Q: What does PET-OMat-S (machine-learned potential) give for As2 Zr1 (Pnma, orthorhombic)?
A: The V/N is 19 A^3/atom.
In experiments on it, the volume is 18.87 Å³/atom (diffraction).